Simulation summary

optB88-vdW gives CoPdNiSi₆ (space group Imm2, #44) an energy of formation of -0.23 eV per atom.
PBE gives CdO (space group P4₂/mnm, #136) a volume of 18.0 Å³ per atom. In experiments on CdO (Fm-3m), the volume is 12.94 Å³/atom (diffraction).
PBEsol gives Fe₅Co₂Pd₂Ni (space group Amm2, #38) (+2% [100] uniaxial strain, lateral dimensions fixed) a mean distance to the nearest neighbour of 2.442 Å, a shortest distance from Co to its first shell of neighbours of 2.346 Å and a longest distance from Co to its first shell of neighbours of 2.858 Å.
PBEsol predicts that YSc₃Al₃N₇ (space group R3m, #160) ((0001) in-plane biaxial strain of +2.4%) has a volume of 10.8 Å³ per atom.
MACE-MPA-0 (machine-learned potential) predicts that cubic antiperovskite Ba₃NSb (remark: without LO-TO splitting) has a top optical phonon of 82 cm⁻¹.
PBEsol predicts that a 2D form of InGaS₂ (uniaxial strain ε_xx = +0.5%, x ∥ shortest lattice vector) has an ionization potential of 6.20 eV.
PBE predicts that MnZnTe₂ (space group P-4m2, #115) has a largest spin moment on one atom of 3.995 μB.
MS2 gives SiSn (space group P-3m1) a density of states within about 0.2 eV of the Fermi level of 0.248 states/eV per atom.
GLLB-SC predicts that Ge₂Si (space group I-4m2, #119) ((110) in-plane biaxial strain of -2%) has a computed band gap of 0.53 eV.
PBE gives BaSrHfPbO₆ (space group F-43m, #216) a mean electron mass of 0.33 electron masses.
PBEsol predicts that Pb₂TiNbO₆ (space group P4/mmm, #123) has a density of states within about 0.2 eV of the Fermi level of 0.239 states/eV per atom.
PBEsol predicts that AsB₃O₆ (space group C2, #5) has a mean electron mass of 1.38 electron masses.
PBE+D3(BJ) gives Mo₄S₇Se (space group P3m1, #156) (at 2 gigapascals) a hole mass (harmonic mean over directions) of 0.822 m_e.
GLLB-SC gives Si₃Ge₂Sn (space group P3m1, #156) (under biaxial strain of +1% in the (0001) plane, other dimensions fixed) a computed smallest direct gap of 0.468 eV.
PBEsol predicts that IrCoCu₄Al₆ (space group P2/m, #10) (at 8 gigapascals) has a density of states within about 0.4 eV of the Fermi level of 0.335 states/eV per atom.
SevenNet-0 (machine-learned potential) predicts that Ruddlesden-Popper Sr2SnO4 (space group I4/mmm) (-2.4% biaxial strain in the (100) plane) (remark: without LO-TO splitting) has a top optical phonon of 733 cm⁻¹.